Computed values

## tetragonal La2ReO5 in I4/m, No. 87, temperature: 300 K
DFT (r2SCAN) results
κL along a in a single 100 nm grain: 3.4 W/m-K
κL ∥ b (within one 100 nm grain): 3.4 W/m-K
lattice thermal conductivity κL of an individual 100 nm crystallite along the c axis: 3.8 W/m-K

## rock-salt AgBr in Fm-3m
DFT (r2SCAN) results
rms vibrational amplitude of silver along a single axis at T = 298 K: 0.177 Å
rms vibrational amplitude of bromine along a single axis at T = 298 K: 0.163 Å

## tetragonal double perovskite Sr2ZnWO6, electron carriers
r2SCAN with spin–orbit coupling results
maximum S²σ/τ at 300 K: 17 ×10¹⁰ W/(m K² s)
maximum S²σ/τ at 600 K: 27 ×10¹⁰ W/(m K² s)
maximum S²σ/τ at 900 K: 27 ×10¹⁰ W/(m K² s)

## tetragonal BaMn2Bi2 in I4/mmm, No. 139
r2SCAN+rVV10 and HSE06 results
static dielectric constant κ: 22.7

## GeOSe in P21/c
r2SCAN+rVV10 results
average on-site force constant of Ge: 390 N/m
average on-site force constant of O: 269 N/m
average on-site force constant of Se: 141 N/m

## W7Mo in R-3m
DFT (r2SCAN) results
rms vibrational amplitude of tungsten along a single axis at T = 298 K: 0.046 Å
rms vibrational amplitude of molybdenum along a single axis at T = 298 K: 0.048 Å

## monoclinic Ca3AsP in P2_1/c, No. 14, electron carriers
HSE06 with spin–orbit coupling results
Seebeck coefficient S at T = 900 K and doping concentration 1e+18 cm⁻³: -633 μV K⁻¹
Seebeck coefficient S at T = 900 K and doping concentration 1e+19 cm⁻³: -437 μV K⁻¹
Seebeck coefficient S at T = 900 K and doping concentration 1e+20 cm⁻³: -258 μV K⁻¹
Seebeck coefficient S at T = 900 K and doping concentration 1e+21 cm⁻³: -122 μV K⁻¹

## orthorhombic Sb6O7(SO4)2 in Ccc2, No. 37
DFT (r2SCAN) results
calculated band gap of the nonpolar reference structure: 2.64 eV

## Cs2PO3F in Pnma
DFT (r2SCAN) results
rms vibrational amplitude of cesium along a single axis at T = 0 K: 0.049 Å
rms vibrational amplitude of phosphorus along a single axis at T = 0 K: 0.050 Å
rms vibrational amplitude of oxygen along a single axis at T = 0 K: 0.077 Å
rms vibrational amplitude of fluorine along a single axis at T = 0 K: 0.083 Å

## orthorhombic Ga5As2PS3 in Pmm2, No. 25
DFT (r2SCAN) results
remark: signs depend on the cell's orientation
piezoelectric matrix element d15 (strain-charge form): -6.3 pC/N
piezoelectric matrix element d24 (strain-charge form): -4.9 pC/N
piezoelectric matrix element d31 (strain-charge form): -1.5 pC/N
piezoelectric matrix element d32 (strain-charge form): 0.4 pC/N
piezoelectric matrix element d33 (strain-charge form): 0.5 pC/N

## anti-PbCl2-type Rb2S, temperature: 300 K
r2SCAN+rVV10 results
phonon frequency below which 50% of the heat is carried: 32 cm⁻¹
phonon frequency below which 90% of the heat is carried: 95 cm⁻¹

## tetragonal FeOF in P4_2/m, No. 84, temperature: 300 K
r2SCAN+U results
lattice thermal conductivity κL in the a direction: 6.4 W/m-K
lattice thermal conductivity κl in the b direction: 6.4 W/m-K
phonon thermal conductivity parallel to c: 11 W/m-K

## tetragonal YCo2Ge2 in I4/mmm, No. 139
DFT (r2SCAN) results
max. phonon frequency: 299 cm⁻¹
arithmetic mean of the phonon frequencies: 189 cm⁻¹
Debye temperature from the first moment of the phonon density of states: 362 K
largest gap in the phonon spectrum: 0 cm⁻¹
vibrational zero-point energy: 35.1 meV per atom
specific heat at constant volume at 298 K: 0.328 J/g·K
observed: Debye temperature = 400 K (single crystal, calorimetric, relaxation calorimetry)

## HfTi2N3 in Immm
PBEsol with spin–orbit coupling results
plasma energy ħω_p: 7.1 eV
rms electron speed at EF: 0.72 ×10⁶ m/s
DOS at EF summed over both spin channels: 0.38 per eV per atom
electron–phonon coupling constant λ: 0.67
transport electron-phonon coupling constant: 0.91
phonon energy at 50% of the integrated transport EPC strength λtr: 26 meV

## monoclinic CaAuO2 in C2/m, No. 12
DFT (r2SCAN) results
effective LO phonon energy ħω_LO: 40 meV

## cubic Ba3Nb4O12 in Im-3m, No. 229
DFT (r2SCAN) results
cell volume per atom: 14.0 A^3/atom